First-principles data

TiCoLa₂O₆ (P4/mmm) was studied in DFT-PBEsol, where its heat of formation equals -2.9 eV/atom. Within DFT (LDA), Mn2OSe (I-4m2) (remark: not the ground state) is found to have a heat of formation of -0.6 eV/atom. Within DFT (r2SCAN), PtCoMo₂Si₂ (R3̄m) (remark: doubtful: it includes the strain energy of another functional's geometry) is found to have a heat of formation of 0.2 eV/atom. CaZrC4 (P-1) was studied in DFT-PBEsol, where its heat of formation equals 0.0 eV/atom. Cu₂CaSrS₄ (P4/mmm) was studied in DFT-PBE, where its heat of formation equals -1.0 eV/atom. CuTe (Fm-3m) was studied in DFT-PBE, where its heat of formation equals 0.0 eV/atom. Measurements on CuTe (Pmmn) find a formation enthalpy of -23.19 kJ/mol, or -0.1202 eV/atom (powder, 298 K, high-speed emf). Within SevenNet-0 (machine-learned potential), TaLaBa₂O₆ (P4/mmm) is found to have a heat of formation of -2.9 eV/atom. Within MACE-MPA-0 (machine-learned potential), GaTaO4 (C2) is found to have a heat of formation of -2.5 eV/atom. Within DFT (r2SCAN), SnGeC12 (R3m) (remark: doubtful: it includes the strain energy of another functional's geometry) is found to have a heat of formation of 0.9 eV/atom. AlBN₂ (P3m1) was studied in DFT-PBEsol, where its heat of formation equals -1.1 eV/atom. Pb₂Ru₃La (P6/mmm) was studied in DFT-PBE (remark: doubtful: it includes the strain energy of another functional's geometry), where its heat of formation equals 0.2 eV/atom. NiPtCo₃Si₅ (P4mm) was studied in DFT-PBEsol (remark: doubtful: it includes the strain energy of another functional's geometry), where its heat of formation equals -0.4 eV/atom. Within DFT-PBE, TiPbO₂Se (P4/mmm) is found to have a heat of formation of -1.6 eV/atom. Within DFT-PBE, Ni₃RuGe₂Si₂ (Pm) is found to have a heat of formation of -0.4 eV/atom. In₂AgLiSe₄ (I4̄) was studied in r2SCAN+D3(BJ), where its heat of formation equals -0.8 eV/atom. NbTaK₂O₆ (Fm3̄m) was studied in DFT-PBEsol, where its heat of formation equals -2.7 eV/atom. Al₃Ag₃Ni₂ (P4mm) was studied in DFT-PBEsol, where its heat of formation equals -0.1 eV/atom. Within DFT (LDA), CuNaTe (P4/nmm) is found to have a heat of formation of -0.4 eV/atom. PbSi₅C₂Ge₄ (Pm) was studied in LAK (remark: doubtful: it includes the strain energy of another functional's geometry), where its heat of formation equals 0.4 eV/atom. Within DFT-PBEsol, TiZrSiGe (Pmm2) is found to have a heat of formation of -0.6 eV/atom. B₃PAsSb (P3m1) was studied in PET-MAD-S 1.6 (machine-learned potential), where its heat of formation equals 0.0 eV/atom. AuAsS (Pnma) was studied in DFT-PBEsol (remark: doubtful: it includes the strain energy of another functional's geometry), where its heat of formation equals 0.1 eV/atom. Within DFT (r2SCAN), cubic NbBaO₃ (remark: doubtful: it includes the strain energy of another functional's geometry) is found to have a heat of formation of -3.0 eV/atom. ZrWC2 (Pmm2) was studied in revTPSS, where its heat of formation equals -0.1 eV/atom.